Cu2HfI6 (space group P-3)
functional: rev-vdW-DF2
computed electronic band gap: 1.16 eV

TiYNaO4 (space group P4/nmm)
functional: hybrid DFT (HSE06)
computed electronic band gap: 3.57 eV

sodium tantalate (space group R3c)
functional: DFT (r2SCAN)
computed electronic band gap: 3.36 eV
observed: NaTaO3 (perovskite): band gap = 4.0 eV (approximate value)

Y2CAt2 (space group R-3m)
functional: r2SCAN+rVV10
computed electronic band gap: 0.42 eV

AgI (space group Fm-3m)
functional: hybrid DFT (HSE06)
computed electronic band gap: 1.74 eV
observed: AgI (phase not stated): band gap = 2.9 eV (approximate)

AlTlS2 (space group C2/c)
functional: hybrid DFT (HSE06)
computed electronic band gap: 2.16 eV

Zn2Pr4P2O5 (space group P63mc)
functional: hybrid DFT (HSE06)
remark: 4f levels left out
computed electronic band gap: 1.88 eV

SrBeSi (space group P63/mmc)
functional: hybrid DFT (HSE06)
computed electronic band gap: 0.00 eV

ordered Na2W0.625Mo0.375O4 (space group P-43m)
functional: BEEF-vdW
computed electronic band gap: 4.42 eV

TiCa2O4 (space group P21/c)
functional: hybrid DFT (HSE06)
computed electronic band gap: 3.97 eV

Na3BS3 (space group C2/c)
functional: DFT (r2SCAN)
computed electronic band gap: 2.96 eV

α-zinc pyrovanadate
functional: DD-r2SCANH with spin-orbit coupling
computed electronic band gap: 4.98 eV

SnTlF3 (space group R3c)
functional: hybrid DFT (HSE06)
computed electronic band gap: 3.89 eV

niobium dioxide chloride (space group P21/m)
functional: hybrid DFT (HSE06)
computed electronic band gap: 3.49 eV

Au9Mg (space group P2/m)
functional: DFT (r2SCAN)
computed electronic band gap: 0.00 eV

yttrium oxysulfate (space group I-42m)
functional: hybrid DFT (HSE06)
computed electronic band gap: 7.04 eV

RhSeF (space group C2/m)
functional: hybrid DFT (HSE06)
computed electronic band gap: 1.97 eV

BaLu2Te4 (space group Pnma), start: r²SCAN
functional: GW (G0W0 from r2SCAN)
computed electronic band gap: 1.81 eV

LiLaSiS4 (space group Ama2)
functional: r2SCAN+rVV10
computed electronic band gap: 2.88 eV
observed: band gap = 3.71 eV

Rb2PtF6 (space group P-3m1)
functional: DD-r2SCANH with spin-orbit coupling
computed electronic band gap: 7.88 eV

SrSnN2 (space group R-3m)
functional: hybrid DFT (HSE06)
computed electronic band gap: 2.16 eV

spinel Ni2CuS4
functional: DFT (PBE)
computed electronic band gap: 0.00 eV

RhCeGe (space group Pnma)
functional: DFT (r2SCAN)
computed electronic band gap: 0.00 eV

Sn2Sr3O7 (space group I4/mmm)
functional: hybrid DFT (HSE06)
computed electronic band gap: 3.91 eV

NaPaO3 (space group R-3)
functional: r2SCAN+rVV10
computed electronic band gap: 3.65 eV

iridium diselenide (space group C2/m)
functional: DFT (r2SCAN)
computed electronic band gap: 0.00 eV
observed: IrSe2 (Pnma): optical gap = 1.0 eV (300 K, direct, approximate)

calcium tungstate (space group I41/a)
functional: hybrid DFT (HSE06)
computed electronic band gap: 5.71 eV

orthorhombic calcium zirconate (space group Pnma)
functional: GW (G0W0 from r2SCAN)
computed electronic band gap: 6.27 eV

IrTaTe2 (space group P3m1)
functional: r2SCAN+rVV10
computed electronic band gap: 0.59 eV

BaSbS3 (space group P21/c)
functional: hybrid DFT (HSE06)
computed electronic band gap: 0.53 eV

AgTmPo2 (space group P-421m)
functional: hybrid DFT (HSE06)
remark: 4f levels left out
computed electronic band gap: 0.96 eV

SnPm2I2 (space group R-3m)
functional: optB86b-vdW
remark: 4f levels left out
computed electronic band gap: 0.00 eV